Computed values

| formula | space group | system | functional | remark | cell volume per atom [A^3/atom] | observed |
|---|---|---|---|---|---|---|
| ordered Hf₀.₅Zr₀.₅Ge₀.₅Si₀.₅O₄ | I4̄, tetragonal | - | DFT (PBE) | - | 10.4 | - |
| HfSnO₄ | P4̄m2, tetragonal | - | DFT (PBE) | - | 11.7 | - |
| HfZrNbN₃ | P3̄m1, trigonal | -3% biaxial strain in the (0001) plane | PET-OMat-S (machine-learned potential) | - | 11.3 | - |
| Mn2PtPd | P4/mmm | - | PET-OMat-S (machine-learned potential) | not the ground state | 15.2 | - |
| ordered Ga₀.₂₅Al₀.₇₅As | Amm2, orthorhombic | - | GFN1-xTB (tight binding) | - | 22.2 | - |
| Ti₅Ge₃ | P6₃/mcm, hexagonal | - | DFT (PBEsol) | - | 15.7 | volume 16.06 Å³/atom (diffraction) |
| Ba4PbSn5O15 | P4/mmm | - | PET-OMAD-S (machine-learned potential) | - | 13.9 | - |
| ordered Ba₁.₅Sr₁.₅MnN₃ | P6̄, hexagonal | - | PET-OMat-S (machine-learned potential) | - | 22.1 | - |